DFT results

crystal & space group & case & method & theoretical band gap [eV] & experiment \\
\hline
Pt$_2$Ag & - & film with its surfaces parallel to the (11$\bar{2}$0) planes, about 12 Å thick ({110} on the underlying cubic axes), with Li for the outermost Ag & HSE06 & 0.00 & - \\
Al$_2$Se$_2$S & P1 & - & PBE0-1/3 & 4.05 & - \\
AsSe2 & C2 & - & LDA & 1.04 & - \\
InSbSe3 & P3m1 & sheet, 2 layers & rVV10 & 0.42 & bulk InSbSe3 (Pnma): band gap 0.92 eV (optical measurement) \\